Compound	Symmetry	System	measured	Method	Remark	Result
elemental bismuth-I	-	-	volume = 35.07 Å³/atom (78 K, diffraction)	PBE+D3	-	atomic volume 35.8 A^3/atom
Y3LaO6	Cm, No. 8	+0.8% uniaxial strain along [001]	-	DFT-PBEsol	-	computed min. direct gap 4.155 eV
NiPt2IrSi4	Pm, No. 6	+0.75% biaxial strain in the (100) plane	-	MACE-MPA-0 (machine-learned potential)	-	atomic volume 14.5 A^3/atom
NiAs-type manganese monoselenide	P6_3/mmc, No. 194	-1% biaxial strain in the (0001) plane	unstrained MnSe (NaCl type, Fm-3m): band gap = 2.5 eV	DFT (LDA)	-	computed bandgap 0.00 eV
LaYAl2O6	R32	-	-	revPBE	doubtful: it includes the strain energy of another functional's geometry	enthalpy of formation -3.08 eV/atom
ZrNbO4	P-4m2, No. 115	-	-	DFT-PBE	-	density of states within about 0.2 eV of the Fermi energy 0.648 states/eV per atom
MoW	P4/mmm, No. 123	-	-	EAM (force field)	-	atomic volume 15.8 A^3/atom
WV2TaCN3	P3m1, No. 156	-	-	vdW-DF	doubtful: it includes the strain energy of another functional's geometry	enthalpy of formation -0.78 eV/atom